Simulation summary

Task: estimate the r²SCAN+rVV10 result for NaBiPd2F8 (I422).
Answer: volume 14 Å³/atom

Task: estimate the HSEsol result for rock-salt BaS (Fm-3m).
Answer: magnetization M 0.0 μB/atom

Task: estimate the r²SCAN result for GdInCl<sub>6</sub> (R-3, no. 148).
Answer: maximum magnetic moment on an individual atom 6.95 μB, volume magnetization μ<sub>0M</sub> 0.38 T and ferromagnetic stabilization energy relative to the lowest competing magnetic order 0.0 meV per magnetic atom

Q: What does r²SCAN give for BaCr<sub>3</sub>S<sub>3</sub> (P6<sub>3</sub>/m, no. 176)?
A: The calculated band gap is 0.0 eV.

Task: estimate the GGA-PBE result for HgAu<sub>2</sub>I<sub>4</sub> (I4<sub>1</sub>/a, no. 88).
Answer: density ρ 2.44 g/cm3, formation energy with respect to competing phases 17 meV/atom and cohesive energy 1.80 eV atom⁻¹

Q: What does r²SCAN give for W<sub>2</sub>NiBe<sub>2</sub>Si (Cmcm, no. 63)?
A: The shear modulus is 177.9 GPa and the Young's modulus (Y) is 435 GPa.

Q: What does r²SCAN+rVV10 give for TlInP<sub>2</sub> (P-42<sub>1</sub>m, no. 113)?
A: The E<sub>form</sub> is -0.1 eV atom⁻¹.

Task: estimate the r²SCAN+U result for Ba<sub>4</sub>CoNbO<sub>8</sub> (Cmmm, no. 65).
Answer: volume 16 Å³/atom

Q: What does r²SCAN give for CaSeO<sub>3</sub> (P4<sub>1</sub>, no. 76)?
A: The E<sub>form</sub> is -2.0 eV atom⁻¹.

Q: What does r²SCAN+rVV10 give for SrPd<sub>2</sub>Zn<sub>2</sub> (I4/mmm, no. 139)?
A: The K<sub>0</sub> is 83 GPa.

Task: estimate the HSE result for Li2AgSb (F-43m).
Answer: calculated E<sub>g</sub>^dir 0.90 eV

Q: What does r²SCAN give for Ti<sub>3</sub>Mo<sub>2</sub>S<sub>2</sub> (I4/mmm, no. 139)?
A: The density ρ is 5.80 g/cm3, the cohesive energy is 5.29 eV atom⁻¹ and the N(E<sub>F</sub>) is 0.771 per eV per atom.

Task: estimate the HSE06+D3 result for Mg<sub>2</sub>In<sub>2</sub>Te<sub>2</sub>Se<sub>3</sub> (C2, no. 5).
Answer: E<sub>form</sub> -0.8 eV atom⁻¹

Task: estimate the r²SCAN+D4 result for PtS<sub>2</sub> (C2/m, no. 12).
Answer: magnetization M 0.0 μB/atom

Q: What does HSEsol give for RbTlIn<sub>2</sub>Te<sub>4</sub> (I422, no. 97)?
A: The E<sub>form</sub> is -0.6 eV atom⁻¹.

Q: What does r²SCAN+rVV10 give for RbMn<sub>2</sub>AlO<sub>6</sub> (P-31c, no. 163)?
A: The density ρ is 3.79 g/cm3, the formation energy with respect to competing phases is 9 meV/atom and the cohesive energy is 5.29 eV atom⁻¹.

Q: What does r²SCAN give for RbCd<sub>4</sub>As<sub>3</sub> (R-3m, no. 166)?
A: The density ρ is 5.77 g/cm3, the formation energy with respect to competing phases is -12 meV/atom and the cohesive energy is 2.06 eV atom⁻¹.

Q: What does DD-r²SCANH with spin-orbit coupling give for Hg<sub>4</sub>O<sub>2</sub>BrF (P-1, no. 2)?
A: The calculated band gap is 2.7 eV.

Task: estimate the GGA-PBE result for Hf<sub>3</sub>W<sub>2</sub>Co<sub>3</sub>B (P6<sub>3</sub>/mcm, no. 193).
Answer: volume 15 Å³/atom

Task: estimate the r²SCAN+U result for Tl<sub>2</sub>Co<sub>4</sub>O<sub>7</sub> (Imm2, no. 44).
Answer: maximum magnetic moment on an individual atom 2.74 μB, volume magnetization μ<sub>0M</sub> 0.13 T and ferromagnetic stabilization energy relative to the lowest competing magnetic order -117 meV per magnetic atom

Task: estimate the r²SCAN+rVV10 result for Li2CaC3 (I4/mmm).
Answer: E<sub>form</sub> -0.2 eV atom⁻¹

Task: estimate the r²SCAN+rVV10 result for Eu<sub>2</sub>H<sub>3</sub>I (P-3m1, no. 164).
Answer: volume 18 Å³/atom

Task: estimate the HSE result for NaRhTiO<sub>4</sub> (Cmc2<sub>1</sub>, no. 36).
Answer: calculated E<sub>g</sub>^dir 3.06 eV

In experiments on CaFeO3 (Pnma), the ordered moment is 3.5 μB (for Fe, the larger of two Fe moments, in a spiral model, at 15 K, by neutron diffraction, on a powder).
Q: What does r²SCAN+U give for CaFeO3 (P21/m)?
A: The maximum magnetic moment on an individual atom is 3.28 μB, the volume magnetization μ<sub>0M</sub> is 0.00 T and the ferromagnetic stabilization energy relative to the lowest competing magnetic order is -57 meV per magnetic atom.

Q: What does HSE give for Ra<sub>2</sub>LaReO<sub>6</sub> (Ima2, no. 46)?
A: The volume is 17 Å³/atom.

Task: estimate the r²SCAN result for Zr<sub>2</sub>InC MAX phase.
Answer: magnetization M 0.0 μB/atom

Q: What does r²SCAN+rVV10 give for ErAgP<sub>2</sub>Se<sub>6</sub> (P-31c, no. 163)?
A: The E<sub>form</sub> is -0.7 eV atom⁻¹.

Q: What does HSEsol give for Cs<sub>2</sub>HgZnF<sub>6</sub> (Fm-3m, no. 225)?
A: The calculated band gap is 3.7 eV.

Task: estimate the r²SCAN result for CaCuAl<sub>2</sub> (Cmcm, no. 63).
Answer: density ρ 3.40 g/cm3, formation energy with respect to competing phases -33 meV/atom, cohesive energy 3.65 eV atom⁻¹ and N(E<sub>F</sub>) 0.35 per eV per atom

Q: What does r²SCAN give for Hf2Re3Fe (P63/mmc)?
A: The density ρ is 16.29 g/cm3, the formation energy with respect to competing phases is -9 meV/atom, the cohesive energy is 7.07 eV atom⁻¹ and the N(E<sub>F</sub>) is 0.54 per eV per atom.

Q: What does r²SCAN+U give for Rb<sub>3</sub>K<sub>2</sub>Fe<sub>2</sub>F<sub>9</sub> (C2/c, no. 15)?
A: The density ρ is 3.70 g/cm3 and the formation energy with respect to competing phases is 25 meV/atom.

Task: estimate the r²SCAN result for B<sub>2</sub>O<sub>3</sub> (Fdd2, no. 43) (gap: HSE06, wavelength: 589, thickness: 500).
Answer: calculated Kane energy E<sub>P</sub> of the lowest direct interband transition 0.15 eV